Calculated properties

formula & space group & system & method & remark & result & measured \\
\hline
ZrSSe & P3m1 & - & PBE+SOC & - & calculated bandgap 0.29 eV & ZrSSe (alloy, P-3m1): band gap = 1.32 eV (optical absorption) \\
RuTi & Pm-3m & on the lattice of RuAl & r²SCAN & - & elastic stiffness coefficient c44 121.3 GPa; ν_H 0.302; longitudinal wave velocity of the polycrystalline aggregate 7.493 km s⁻¹; aggregate shear-wave velocity V_S 3.987 km s⁻¹; θ_D^el 560.4 K & - \\
GeSiO4 & P-42_1m & - & PBEsol & - & average volume per atom 8.7 Å3/atom & - \\
Sn2Si3CGe4 & R3m & - & PBE & doubtful & mean density of states in a window of roughly ±0.2 eV centred on E_F 0.153 states/eV per atom & - \\
In6P5As & P3m1 & - & GFN1-xTB (tight binding) & - & B_0 65 GPa & - \\
NaBiTi2O6 & P4mm & +1.5% biaxial strain in the (001) plane & GW (G₀W₀@PBE) & - & calculated smallest direct gap 3.917 eV & unstrained Na0.5Bi0.5TiO3 (alloy, R3c): optical gap = 3.03 eV (ceramic, direct-gap Tauc plot, UV-visible Tauc plot) \\
Ti2SSe2Te & P3m1 & - & rVV10 & - & B_0 37 GPa & - \\
CuSn4As3 & P-6m2 & on the lattice of CuCd4As3 & PBEsol & - & mean density of states in a window of roughly ±0.2 eV centred on E_F 0.508 states/eV per atom & - \\
CdZn2S2Se & I-4m2 & +1% uniaxial strain along [100] & PBEsol & - & average volume per atom 22.1 Å3/atom & - \\
HfTi2SnS8 & C2/m & - & PBE & - & mean density of states in a window of roughly ±0.4 eV centred on E_F 0.200 states/eV per atom & - \\
Zr2TiC3 & P-3m1 & - & PBE & - & mean density of states in a window of roughly ±0.2 eV centred on E_F 0.153 states/eV per atom & - \\
ScIn2GaO6 & R3 & +1.5% biaxial strain in the (0001) plane & PBEsol & - & unit cell dimension a 5.427 angstrom; cell length c 13.97 angstrom; calculated density 6.156 g/cc; average nearest-neighbor distance 2.058 angstrom; shortest center-to-vertex distance in the Sc coordination polyhedron 2.097 angstrom; longest Sc–neighbour distance in the first coordination sphere 2.181 angstrom & - \\
WSeTe & P-3m1 & -1% biaxial strain in the (0001) plane & r2SCAN+D3(BJ) & - & E_strained − E_unstrained 2.947 meV/atom; average of the two in-plane principal stresses (tension taken as positive) -2.036 GPa & - \\
GeCSe4 & C2/m & - & HSEsol & - & calculated smallest direct gap 1.037 eV & - \\
Mg2CdZn3Se6 & P3m1 & - & PBEsol & - & average volume per atom 24.6 Å3/atom & - \\
KInSTe & Pmm2 & - & revPBE & - & average volume per atom 39.2 Å3/atom & - \\